Simulation summary

Cs2WO2S2 [C2/c] (-2.25% biaxial strain in the (001) plane) was studied in r2SCAN+rVV10+SOC, where its calculated band gap equals 2.81 eV. Measurements on CaO (Fm-3m) find a band gap of 7.0 eV. CaO [P63/mmc] was studied in HSEsol, where its calculated band gap equals 4.40 eV. Within HSE06+D3, HP1-SiS2 [P21/c] is found to have a calculated band gap of 4.32 eV. InGa4AlNSb5 [No. 8] was studied in GGA-PBEsol, where its calculated band gap equals 0.00 eV. When Ni3Sn (P63/mmc) is measured, the band gap is 0 eV (a metal, no gap). Within AM05, Ni3Sn [P63/mmc] is found to have a calculated band gap of 0.00 eV. Within HSE, Sn2PbSi5 [P-42m] is found to have a calculated band gap of 0.51 eV. Within r²SCAN, intermetallic Pt3Au [No. 187] is found to have a calculated band gap of 0.00 eV. Within r2SCAN+rVV10, NaLiSrBr4 [Cm] (at 1 GPa) is found to have a calculated band gap of 4.92 eV.